When MnAgSi2O6 [#15] is calculated with PBE+U, the a-axis length is 10.06 angstrom, the b-axis length is 9.193 angstrom, the c-axis lattice parameter is 5.365 angstrom and the conventional unit cell angle β is 109.3 °. We ran PBE+U on Ba3FeNiO6 [R-3c] and found that its cell volume per atom is 15.1 Å^3/atom. We ran r2SCAN+rVV10 on 2H-tantalum disulphide and found that its cell volume per atom is 19.4 Å^3/atom. In the lab, it shows a volume of 19.18 Å³/atom (diffraction). When VMo2WS8 [#44] (-3.6% biaxial strain in the (010) plane, other dimensions held) is calculated with r2SCAN+D3(BJ), the nearest-neighbor distance averaged over all atoms is 2.352 angstrom, the shortest S nearest-neighbour distance is 2.313 angstrom and the distance from sulfur to the furthest atom in its first coordination sphere is 2.376 angstrom.